Crystal, Space group, Case, Method, Remark, Result, measured
triclinic Al5GaN5As, P1, +2.4% (001) biaxial strain, HSE06, doubtful, directionally averaged hole effective mass (harmonic mean) 0.708 m_0, -
hexagonal BaPdO3, P6_3/mmc, -, PBEsol, doubtful, directionally averaged hole effective mass (harmonic mean) 2.700 m_0, -
kyanite (Al2SiO5), -, -3.6% (100) biaxial strain, r²SCAN, -, directionally averaged hole effective mass (harmonic mean) 2.058 m_0; half-trace of the in-plane stress tensor (compression negative) -17.66 GPa, -
monoclinic K3AlP2, C2/c, -, LMBJ, doubtful, directionally averaged hole effective mass (harmonic mean) 2.672 m_0, -
monoclinic Y2O3, C2/m, at 10 GPa, PBEsol, doubtful, directionally averaged hole effective mass (harmonic mean) 1.435 m_0, -
rhombohedral BaGa2B2Se7, R32, -, TM, doubtful, directionally averaged hole effective mass (harmonic mean) 3.163 m_0, -
orthorhombic Ga2SeTe2, Imm2, +1.5% [100] uniaxial strain, r²SCAN, doubtful, directionally averaged hole effective mass (harmonic mean) 0.423 m_0, -
Cs2Rb2AgAuP2, C2, +3.6% shear strain between [010] and [100], PBEsol+D3(BJ), -, directionally averaged hole effective mass (harmonic mean) 1.583 m_0, -
alpha-stannous selenide, -, "[100], [010] shear strain component = +2.4%", GAM, -, directionally averaged hole effective mass (harmonic mean) 0.313 m_0; median optical transition energy E_med 2.808 eV, "unstrained SnSe (orthorhombic, distorted NaCl, Pnma): hole mass = 0.15 m_e"
tetragonal Mg4SnO5, I4, -, SOGGA, -, directionally averaged hole effective mass (harmonic mean) 1.012 m_0, -
monoclinic BaAs2O6, C2/c, -, PBEsol, doubtful, directionally averaged hole effective mass (harmonic mean) 1.752 m_0, -
orthorhombic caesium lead bromide, -, -1.5% (010) biaxial strain, r²SCAN, -, directionally averaged hole effective mass (harmonic mean) 1.464 m_0; energy relative to the unstrained structure 1.430 meV atom⁻¹; half-trace of the in-plane stress tensor (compression negative) -0.361 GPa, unstrained CsPbBr3 (Pnma): hole mass = 0.26 m_e (angle-resolved photoelectron spectroscopy)